Simulation summary

1. NbPS (Immm), neutral P interstitial, 30-atom cell: GGA-PBEsol mean density of states in a window of roughly ±0.4 eV centred on E_F 0.435 states/eV per atom
2. δ-MoN (P63mc), S substituting for N (site 2 of 2), 1 in 16: GGA-PBEsol mean density of states in a window of roughly ±0.4 eV centred on E_F 0.438 states/eV per atom
3. ordered TiSi0.875Ge0.125 (#12), neutral H_i, calculated in a cell of 32 atoms: r²SCAN mean density of states in a window of roughly ±0.4 eV centred on E_F 0.517 states/eV per atom
4. W2MoGe2Si4 (#42), neutral Ge_Si (next to 4 Ge, 1 Mo, 1 Si and 4 W), calculated in a cell of 27 atoms: r²SCAN mean density of states in a window of roughly ±0.4 eV centred on E_F 0.132 states/eV per atom
5. Si2GeSn (P3m1), Ga substituting for Si (next to 3 Si and 1 Sn), 5.56% Ga: GGA-PBEsol mean density of states in a window of roughly ±0.4 eV centred on E_F 0.112 states/eV per atom
6. TiSnS2Te2 (#156): optB88-vdW (remark: doubtful) mean density of states in a window of roughly ±0.4 eV centred on E_F 0.392 states/eV per atom
7. cubic Laves phase Mg2Pr: PBEsol+D3(BJ)+U mean density of states in a window of roughly ±0.4 eV centred on E_F 1.488 states/eV per atom, electron spin polarization in an energy window around E_F 45.83 %, maximum spin magnetic moment on a single atom 2.515 Bohr magnetons; vs observed: ordered moment = 2 μB (for Pr, neutron powder diffraction)
8. In2SbBi (#99): r²SCAN+rVV10 mean density of states in a window of roughly ±0.4 eV centred on E_F 0.302 states/eV per atom